Calculated properties

With r2SCAN+rVV10, we obtain for CsAgPoTe (space group P4/nmm) a formation energy of -0.59 eV/atom.
With DFT (PBE), we obtain for CaRh2B2 (space group Fddd) a density of 6.10 g/cm³, an energy above competing phases of -22 meV/atom, a cohesive energy of 5.78 eV/atom and a states at Fermi level of 0.18 per eV per atom.
With r2SCAN+rVV10, we obtain for BeNiS2 (space group P42/mmc) a magnetic moment of 0.00 μB/atom.
With r2SCAN+U, we obtain for CeMn3Rh4O12 (space group Im-3) a largest atomic moment of 3.39 μB, a magnetisation of 0.27 T and a lead of parallel spins over the best other order of -5 meV per magnetic atom.
With DFT (r2SCAN), we obtain for Ti2Ta3Pt3 (space group P63/mcm) (remark: the magnetic order is undecided) a largest atomic moment of 0.31 μB, a magnetisation of 0.14 T, a size of the spin polarisation at Fermi level of 24 % and a lead of parallel spins over the best other order of 4 meV per magnetic atom.
Experimentally, Ag2HgI4 (I-4) has a band gap of 2.45 eV (nanostructure, diffuse reflectance). Calculations on β-Ag2HgI4 with hybrid DFT (HSE06) yield a calculated least direct gap of 2.20 eV.
With DFT (r2SCAN), we obtain for Mn6Ir2N (space group I4/mmm) a volume of 12.8 Å³/atom.
Calculations on AgLaMn2O6 (space group Imma) with DFT (PBE) yield a largest atomic moment of 2.34 μB, a magnetisation of 0.00 T and a lead of parallel spins over the best other order of -16.3 meV per magnetic atom.
With DFT (r2SCAN), we obtain for ScNiIn2 (space group Cmcm) a shear modulus of 44 GPa and a Young's modulus of 115 GPa.
With DFT (PBE), we obtain for CsHg4Bi3 (space group P4/mmm) a formation energy of -0.10 eV/atom.
Calculations on CaBiUN2 (space group Cmcm) with r2SCAN+rVV10 yield a magnetic moment of 0.00 μB/atom.
With DFT (PBE), we obtain for Pd3Ga (space group I4/mmm) a shear modulus of 28.3 GPa and a Young's modulus of 80 GPa.